First-principles data

Compound & Space group & System & Theory & Remark & Result & experiment \\
\hline
Mg2Hg6S5Se3 & P3m1 & -2.4% biaxial strain in the (11-20) plane & r²SCAN & - & cell volume per atom 26 A^3/atom & - \\
Mn2SbBi & R-3m & on the lattice of Sc2SbBi & r²SCAN & - & density of states within about 0.2 eV of the Fermi energy 0.311 states/eV per atom; mean Fermi speed 8.404 10⁵ m/s; spin polarisation near the Fermi level 64.41 %; modulus of rigidity (Hill average) 19.24 GPa; E_VRH 48.74 GPa; C11 59.80 GPa & - \\
Ba6SnO8 & Fm-3m & -3% biaxial strain in the (001) plane & HSE06 & - & density 5.939 g/cm³; average distance from each atom to its closest neighbor 2.393 angstrom; shortest Sn–neighbor distance in the first coordination shell 2.130 angstrom; maximum first-shell bond length around tin 2.155 angstrom; strain perpendicular to the (001) plane 2.519 % & - \\
MgHg2SSe2 & Cmc21 & - & GGA-PBEsol & - & lowest optical phonon frequency at Γ (imaginary shown as negative) 24.06 cm⁻¹ & - \\
In2AlSe4 & I-4 & +0.75% biaxial strain in the (001) plane & r²SCAN & - & density of states within about 0.2 eV of the Fermi energy 0.331 states/eV per atom; E_strain 0.274 meV atom⁻¹; average in-plane stress (σxx + σyy)/2 (tensile > 0) 0.170 GPa & - \\
FeCoAl2 & P4/mmm & - & EAM (force field) & - & B0 119 GPa & - \\
Pt2Tl3 & P-3m1 & - & HSE12s & - & lowest optical phonon frequency at Γ (imaginary shown as negative) 57.62 cm⁻¹ & - \\
Nb3CrN4 & R-3m & - & GGA-PBEsol & doubtful & magnetization M 0.3 Bohr magnetons per atom & - \\
Hg3SnSe3Te & Amm2 & - & LDA & - & density of states within about 0.2 eV of the Fermi energy 0.304 states/eV per atom & - \\
TiFe2AlO6 & P4/mmm & - & HSEsol & doubtful: the cells may be in different spin or electronic states, so their differences needn't come from the stated change & magnetization M 0.6 Bohr magnetons per atom & - \\
CB4Cl6O & R3m & at 2 GPa & r²SCAN+D3(BJ) & - & cell volume per atom 19 A^3/atom & CB4Cl6O (R3m) at ambient pressure: volume 22.69 Å³/atom (292 K, diffraction) \\
TiOsFeAl & F-43m & +1.2% biaxial strain in the (001) plane & HSE12s & - & density of states within about 0.2 eV of the Fermi energy 0.211 states/eV per atom; spin polarisation near the Fermi level 84.02 %; maximum site-projected spin moment 3.341 Bohr magnetons & - \\
BaNbSb2 & R-3m & - & optB88-vdW & - & density of states within about 0.2 eV of the Fermi energy 0.805 states/eV per atom; mean Fermi speed 2.732 10⁵ m/s & - \\
tetradymite-type Sb2SeTe2 & R-3m & +5.4% shear strain between [1-100] and [0001] & HSE06+D3 & - & calculated band gap 0.3 eV & unstrained Sb2SeTe2 (R-3m): band gap 0.34 eV (296 K, optical transmission) \\
ordered Sr0.5Ca0.5P2 & C2 & - & r²SCAN & - & shortest Ca–neighbor distance in the first coordination shell 2.864 angstrom; maximum first-shell bond length around calcium 3.183 angstrom & - \\
Sr2Zn2GeSn & P-6m2 & - & GGA-PBEsol & - & lowest optical phonon frequency at Γ (imaginary shown as negative) 53.36 cm⁻¹ & - \\